First-principles data

GFN1-xTB (tight binding) run on SnSi5 in P3m1, on the lattice of GeSi5 finished: shear modulus (VRH average) = 32.81 GPa, Young's modulus (Voigt–Reuss–Hill average) = 88.75 GPa, elastic stiffness constant C11 = 148.1 GPa, elastic stiffness constant C12 = 78.68 GPa, elastic stiffness constant C13 = 67.73 GPa, elastic stiffness constant C33 = 177.9 GPa
GFN1-xTB (tight binding) run on InGa4As5 in R3m finished: shear modulus (VRH average) = 26.46 GPa, Young's modulus (Voigt–Reuss–Hill average) = 68.92 GPa, elastic stiffness constant C11 = 97.08 GPa, elastic stiffness constant C12 = 39.47 GPa, elastic stiffness constant C13 = 35.18 GPa, elastic stiffness constant C33 = 110.0 GPa
GGA-PBE run on wurtzite indium(III) antimonide (remark: doubtful) finished: shear modulus (VRH average) = 18.39 GPa, Young's modulus (Voigt–Reuss–Hill average) = 47.28 GPa, elastic stiffness constant C11 = 62.91 GPa, elastic stiffness constant C12 = 28.11 GPa, elastic stiffness constant C13 = 18.05 GPa, elastic stiffness constant C33 = 76.05 GPa; vs observed: InSb (F-43m): shear modulus = 22.1 GPa (isotropic average of measured elastic constants); InSb (zincblende, F-43m): Young's modulus = 61.9 GPa (isotropic polycrystal average)
PET-OMat-S (machine-learned potential) run on RuCuAl in F-43m finished: shear modulus (VRH average) = 10.19 GPa, Young's modulus (Voigt–Reuss–Hill average) = 29.89 GPa, elastic stiffness constant C11 = 157.5 GPa, elastic stiffness constant C12 = 144.9 GPa, elastic stiffness constant C44 = 14.06 GPa, Poisson's ratio (Voigt–Reuss–Hill average) = 0.467
PET-OMat-S (machine-learned potential) run on Mg2AlNbS6 in R3 finished: shear modulus (VRH average) = 20.40 GPa, Young's modulus (Voigt–Reuss–Hill average) = 53.93 GPa, elastic stiffness constant C11 = 108.6 GPa, elastic stiffness constant C12 = 44.37 GPa, elastic stiffness constant C13 = 23.88 GPa, elastic stiffness constant C33 = 70.21 GPa
MACE-MPA-0 (machine-learned potential) run on strontium aluminum tantalate in P4/mmm finished: shear modulus (VRH average) = 100.6 GPa, Young's modulus (Voigt–Reuss–Hill average) = 249.7 GPa, elastic stiffness constant C11 = 330.0 GPa, elastic stiffness constant C12 = 94.85 GPa, elastic stiffness constant C13 = 95.98 GPa, elastic stiffness constant C33 = 233.7 GPa
SevenNet-l3i5 (machine-learned potential) run on Mn3Ga in Pm-3n (remark: not the ground state) finished: shear modulus (VRH average) = 71.52 GPa, Young's modulus (Voigt–Reuss–Hill average) = 193.6 GPa, elastic stiffness constant C11 = 324.9 GPa, elastic stiffness constant C12 = 168.3 GPa, elastic stiffness constant C44 = 67.34 GPa, Poisson's ratio (Voigt–Reuss–Hill average) = 0.354
MACE-MPA-0+D3(BJ) (machine-learned potential) run on AlSi2NbO8 in I-4m2 finished: shear modulus (VRH average) = 33.07 GPa, Young's modulus (Voigt–Reuss–Hill average) = 94.89 GPa, elastic stiffness constant C11 = 308.1 GPa, elastic stiffness constant C12 = 243.8 GPa, elastic stiffness constant C13 = 166.3 GPa, elastic stiffness constant C33 = 415.8 GPa
SevenNet-0 (machine-learned potential) run on Hg2SeTe in P3m1 finished: shear modulus (VRH average) = 6.52 GPa, Young's modulus (Voigt–Reuss–Hill average) = 18.45 GPa, elastic stiffness constant C11 = 44.59 GPa, elastic stiffness constant C12 = 34.25 GPa, elastic stiffness constant C13 = 29.62 GPa, elastic stiffness constant C33 = 50.29 GPa
PET-OMat-S (machine-learned potential) run on Ti2Ta2Ru5Ni in P4mm finished: shear modulus (VRH average) = 92.27 GPa, Young's modulus (Voigt–Reuss–Hill average) = 242.5 GPa, elastic stiffness constant C11 = 321.2 GPa, elastic stiffness constant C12 = 170.7 GPa, elastic stiffness constant C13 = 147.8 GPa, elastic stiffness constant C33 = 381.8 GPa
SevenNet-l3i5 (machine-learned potential) run on nickel monoxide in R-3m finished: shear modulus (VRH average) = 81.64 GPa, Young's modulus (Voigt–Reuss–Hill average) = 209.1 GPa, Poisson's ratio (Voigt–Reuss–Hill average) = 0.281, longitudinal acoustic velocity (polycrystalline average) = 6.378 km s⁻¹, transverse acoustic velocity vT in polycrystalline form = 3.521 km s⁻¹, Debye temperature from elastic wave velocities = 553.1 K; vs observed: shear modulus = 89.5 GPa (trigonal, single crystal, 300 K, Hill average from single-crystal constants, ultrasonic pulse), Young's modulus = 231.9 GPa (single crystal, 298 K, Voigt-Reuss-Hill average of measured pseudocubic elastic constants), Poisson's ratio = 0.278 (trigonal, single crystal, 296 K, Hill average from single-crystal constants, ultrasonic pulse), longitudinal speed of sound = 6.58 km/s (trigonal, single crystal, 296 K, Hill average from single-crystal constants, ultrasonic pulse), transverse speed of sound = 3.614 km/s (trigonal, single crystal, 300 K, Hill average from single-crystal constants, ultrasonic pulse), Debye temperature = 579.2 K (trigonal, single crystal, 296 K, from elastic constants, ultrasonic pulse)
Stillinger-Weber (force field) run on Cd2HgS2Se in P3m1 finished: shear modulus (VRH average) = 31.76 GPa, Young's modulus (Voigt–Reuss–Hill average) = 81.13 GPa, elastic stiffness constant C11 = 105.5 GPa, elastic stiffness constant C12 = 40.23 GPa, elastic stiffness constant C13 = 36.23 GPa, elastic stiffness constant C33 = 109.8 GPa
PET-OMAD-S+D3(BJ) (machine-learned potential) run on Ga3As2Bi in I-4m2 finished: shear modulus (VRH average) = 28.04 GPa, Young's modulus (Voigt–Reuss–Hill average) = 72.35 GPa, elastic stiffness constant C11 = 100.1 GPa, elastic stiffness constant C12 = 26.79 GPa, elastic stiffness constant C13 = 44.86 GPa, elastic stiffness constant C33 = 84.14 GPa
MACE-MPA-0 (machine-learned potential) run on Ta5CrC6 in Cmmm finished: shear modulus (VRH average) = 195.7 GPa, Young's modulus (Voigt–Reuss–Hill average) = 495.2 GPa
PET-OMAD-S (machine-learned potential) run on Hg2SSe in P3m1 finished: shear modulus (VRH average) = 13.74 GPa, Young's modulus (Voigt–Reuss–Hill average) = 37.98 GPa, elastic stiffness constant C11 = 71.96 GPa, elastic stiffness constant C12 = 47.32 GPa, elastic stiffness constant C13 = 39.33 GPa, elastic stiffness constant C33 = 85.44 GPa
MACE-MPA-0 (machine-learned potential) run on Y4AgHg2Ga in R-3m finished: shear modulus (VRH average) = 24.57 GPa, Young's modulus (Voigt–Reuss–Hill average) = 65.16 GPa, elastic stiffness constant C11 = 101.5 GPa, elastic stiffness constant C12 = 46.45 GPa, elastic stiffness constant C13 = 39.51 GPa, elastic stiffness constant C33 = 108.4 GPa